| compound | symmetry | case | method | remark | work function [eV] | experiment |
|---|---|---|---|---|---|---|
| CoFe₂Ni (0 0 1) surface | #63 | slab thickness = 8.2 Å | PBEsol | - | 4.82 | - |
| Au₃Pd (1 0 0) surface | #139 | slab thickness = 8.1 Å | WC | - | 5.24 | - |
| PtRh (10-10) surface | #166 | slab thickness = 4.7 Å | PBE | - | 5.24 | - |
| BrPV | #186 | 2D slab, 4 ML | LDA | doubtful | 5.35 | - |
| Mo₃Nb₂ (1 1 0) surface | #139 | slab thickness = 6.7 Å | PBEsol | - | 4.66 | - |
| As₂MoNb (10-10) surface | #164 | slab thickness = 11.5 Å | r2SCAN+SOC | - | 4.65 | - |
| In2AlP2Sb | I4mm | (100) surface, 7.4 Å film | PBE | - | 4.88 | - |
| hexagonal graphite (carbon) | - | 2D slab, thickness 1 layer | LAK | doubtful | 4.21 | C (graphene, P63/mmc): work function = 4.31 eV (monolayer, film, 300 K, scanning Kelvin probe microscopy with gold-calibrated tip) |
| HfSe₄Ta | #10 | 2D slab, thickness 1 layer | LDA | - | 4.95 | - |
| NaCl-type gadolinium nitride (0 0 1) surface | - | slab thickness = 5.0 Å | PBE | - | 2.38 | - |
| Li3YBi2 | P-3m1 | (10-10) surface, 12.1 Å film | PBE | - | 3.70 | - |
| Au₃Cd₂ (0 0 1) surface | #12 | slab thickness = 14.2 Å | PBEsol+D3(BJ) | - | 4.47 | - |
| 4H-Cu | P63/mmc | (0001) surface, 6.2 Å film | PBEsol | doubtful: the k-mesh, or the interpolation on it, may be too coarse | 4.88 | Cu (Fm-3m): work function = 4.59 eV |
| silicon-II (1 1 0) surface | - | slab thickness = 21.9 Å | PBEsol | - | 4.80 | Si (Fd-3m): work function = 4.7 eV (single crystal, (110) face, clean reconstructed surface) |
| HfSe₂SnTe₂ | #10 | 2D slab, thickness 1 layer | RPBE | - | 5.41 | - |
| NbS₄W | #8 | 2D slab, thickness 1 layer | PBE+D3(BJ) | - | 5.84 | - |
| lautite (AsCuS) | - | (0 0 1)-oriented surface, slab thickness = 10.7 Å | PBEsol | - | 4.87 | - |
| Co₂Fe₃ (0001) surface | #166 | slab thickness = 12.3 Å | LDA | - | 4.26 | - |
| NiCu6 | C2/m | (100) surface, 12.6 Å film | PBE | - | 4.61 | - |
| GaSe | - | neutral Ga vacancy (site 1 of 3) in a sheet, 36-atom cell | PBEsol | doubtful | 5.55 | - |
| Ag₂CuSn (0 1 0) surface | #11 | slab thickness = 9.1 Å | PBEsol | - | 4.60 | - |
| germanium disulfide | - | substitutional Ga impurity at the Ge site (GaGe) in a sheet, x_Ga = 25% | LDA | - | 5.96 | - |
| AuLa₂Pt (0 1 0) surface | #38 | slab thickness = 3.9 Å | optB88-vdW | - | 1.84 | - |
| CuNiTi (1 1 0) surface | #107 | slab thickness = 8.7 Å | PBE | - | 4.26 | - |
| L12-ordered Fe₃Pt (1 1 1) surface | - | slab thickness = 6.4 Å | PBEsol | - | 5.01 | - |
| Mg4Ag5Cd | P4/mmm | (110) surface, 4.8 Å film | r2SCAN+rVV10 | - | 3.94 | - |
| hexagonal close-packed palladium (0001) surface | - | slab thickness = 9.3 Å | PBE | - | 5.25 | Pd (Fm-3m): work function = 4.99 eV (value at 0 K, vacuum thermionic emission) |
| B2 TiZn (1 1 0) surface | #221 | slab thickness = 8.8 Å | PBEsol | - | 4.64 | - |
| CSi₃Sn₂ (0 1 0) surface | #44 | slab thickness = 11.8 Å | rSCAN | - | 4.51 | - |
| AsNb₂P (0 1 0) surface | #44 | slab thickness = 8.6 Å | PW91 | - | 4.65 | - |
| Hf₂Se₅Te₃Zr₂ | #6 | 2D slab, thickness 1 layer | PBE+D3(BJ) | doubtful | 4.87 | - |
| FeMnNi₂ (1 0 0) surface | #119 | slab thickness = 5.3 Å | PBE | - | 4.45 | - |